Computed values

According to HSEsol, CdMg3O6Zn2 [P3m1] has a theoretical widest gap near the Fermi level of 3.141 eV and a theoretical gap between filled and empty levels of 3.141 eV.
According to DFT-PBEsol, the (11-20) surface of TaWN2 [P3m1] (6.1 Å film) (remark: doubtful: the cells may differ in a second way, such as a distortion that only some of them made, so their differences needn't come from the stated change) has a surface energy of 1.47 J/m².
At the DFT-PBEsol level, BaCaHfO6Sn [I-4] (remark: doubtful: the cell and its end members may not have kept one structure) shows an energy of mixing from BaCaHf2O6 and BaCaSn2O6 in the I-42m structure of -12.19 meV/atom.
According to DFT-PBEsol, the (110) surface plane of HgMgS2 [P4/mmm] (16.3 Å film) has a theoretical band gap of 0.00 eV.
At the PBE0@PBE level, BaCsI3 [Pnma] shows a theoretical band gap of 5.51 eV.
At the PW91 level, BaSr3Sn4O12 [P-42m] shows a theoretical band gap of 1.20 eV.
According to MS2, a (110)-oriented film of AsIn (about 9 Å thick, with Sb for the outermost As) has a theoretical band gap of 0.70 eV.
At the DFT-PBEsol level, the (100) surface plane of Al2N5Sc3 [C2/m] (17.6 Å film) shows a theoretical smallest direct gap of 0.914 eV.
According to DFT-PBE, a freestanding sheet of STe3Ti2 has a work function of 4.58 eV.
At the PBE+D4 level, a freestanding sheet of GaS [R-3m] (3 layers) shows an ionization energy of 5.76 eV. Experiment gives GaS (P63/mmc) an ionisation energy of 6.5 eV (ultraviolet photoemission in ultrahigh vacuum).
At the DFT-PBEsol level, the (10-10) surface plane of AlN (13.5 Å film) shows an ionization energy of 5.72 eV. In the lab, AlN (P63mc) shows an ionisation energy of 9.5 eV (air-exposed epitaxial film, unchanged after sputter and anneal, synchrotron ARUPS).
At the DFT-r2SCAN level, the (11-20) surface of SiSn [P3m1] (8.5 Å film, hydrogen-capped) shows an ionization energy of 4.75 eV.
According to DFT (LDA), the (11-20) surface of MgAl2Si2 [P-3m1] (4.1 Å film) has a theoretical smallest direct gap of 0.650 eV.
According to DFT (LDA), a neutral vacant sulfur site (VS) (next to 4 Zn) in MgS3Zn2 [P3m1] (24-atom cell, from the pure elements) has a formation energy of 4.13 eV.
At the DFT-r2SCAN level, the (11-20) surface of CdZn3O4 [P3m1] (8.2 Å film) shows an ionization energy of 6.04 eV.
According to DFT-PBE, the (100) surface plane of O4TeZn [Pnma] (4.9 Å film) has a surface energy of 1.30 J/m².